Computed values

MnFeCo3Ni3 in C2/m (in the MnFePd3Ni3 lattice) was studied in GGA-PBEsol, where its compression modulus equals 92 GPa.

Ag2CuAu9 in C2/m was studied in r2SCAN+SOC, where its calculated band gap equals 0.00 eV.

Within rVV10, InAl3STe5 in Cm (under 3 GPa) is found to have a hole effective mass (harmonic mean over directions) of 0.658 m₀.

zinc-blende beryllium selenide (under biaxial strain of -3% in the (111) plane, other dimensions fixed) was studied in DD-PBE0, where its calculated band gap equals 3.34 eV. In the lab, unstrained BeSe (F-43m) shows a band gap of 4.2 eV.

Within rev-vdW-DF2, SrAg4Ge3 in P4/mmm is found to have a mean density of states in a window of roughly ±0.2 eV centred on E_F of 0.370 states/eV per atom.

Within SevenNet-0 (machine-learned potential), Ti5BSn3 in P63/mcm (remark: without LO-TO splitting) is found to have a highest Γ-point phonon frequency of 429 cm-1.

Within LDA, MoW3SSe7 in P3m1 is found to have a calculated min. direct gap of 1.121 eV.

Sr2SnS3 in C2/m was studied in GGA-PBEsol, where its mean atomic volume equals 26.0 Å³ per atom.

Rb2InBiCl6 in R3 was studied in mBJ, where its calculated min. direct gap equals 2.773 eV.

LiVSe2 in R3m (-0.75% biaxial strain in the (0001) plane) was studied in GGA-PBEsol, where its hole effective mass (harmonic mean over directions) equals 1.323 m₀, its energy relative to the unstrained structure equals 1.032 meV atom⁻¹ and its half-trace of the in-plane stress tensor (compression negative) equals -1.360 GPa.

Within GGA-PBEsol, CoAu5In2 in Pmm2 is found to have a magnetic moment of 0.17 μB/atom.

CoPt5 in C2/m (at 16 GPa) was studied in r2SCAN+rVV10, where its calculated band gap equals 0.00 eV.

C4I2F6Te in C2/c was studied in SevenNet-0+D3(BJ) (machine-learned potential), where its compression modulus equals 10 GPa.

bismuth selenobromide in P3m1 was studied in PET-OMat-S+D3(BJ) (machine-learned potential), where its mean atomic volume equals 31.4 Å³ per atom.

Within HSE06+D3, C8H4N2S2 in P21/c is found to have a minimum first-shell distance around H of 1.082 Å and a maximum first-shell H–neighbour separation r_max of 1.082 Å.

Within HSE, hexagonal SrNiO3 in P63/mmc is found to have a lattice constant a of 5.392 Å, a c-axis lattice parameter of 4.738 Å, a mass density of 5.410 g/cm3, an average distance from each atom to its closest neighbor of 2.020 Å, a minimum first-shell distance around Ni of 1.851 Å and a maximum first-shell Ni–neighbour separation r_max of 1.851 Å. When SrNiO3 (P63/mmc) is measured, a = 5.355, c = 4.86 Å.

In2STe2 in C2/m was studied in HSE06+D3(BJ), where its calculated band gap equals 1.96 eV.

HgZn6Te7 in R3m was studied in HSE, where its ΔH_f equals -0.56 eV per atom.

Sn3TiSSe7 in Cm was studied in GW (G₀W₀@r2SCAN), where its calculated min. direct gap equals 1.179 eV.

Ca2FeO3Cl in P4/nmm (-2% (001) biaxial strain) was studied in GGA-PBEsol, where its mean atomic volume equals 13.7 Å³ per atom. When unstrained Ca2FeO3Cl (P4/nmm) is measured, the volume is 14.44 Å³/atom (diffraction).

Ca4Se3 in R-3m was studied in optPBE-vdW, where its calculated band gap equals 0.00 eV.

Within WC, Cd3SbBr3 in Pm-3m is found to have a mean atomic volume of 27.4 Å³ per atom.

Within GGA-PBEsol, Sc3Zn in Pm-3m (remark: without LO-TO splitting) is found to have a highest Γ-point phonon frequency of 271 cm-1.

BaSrCr4O8 in P-31m was studied in HSE, where its largest local spin magnetic moment μ_spin equals 2.914 μ_B.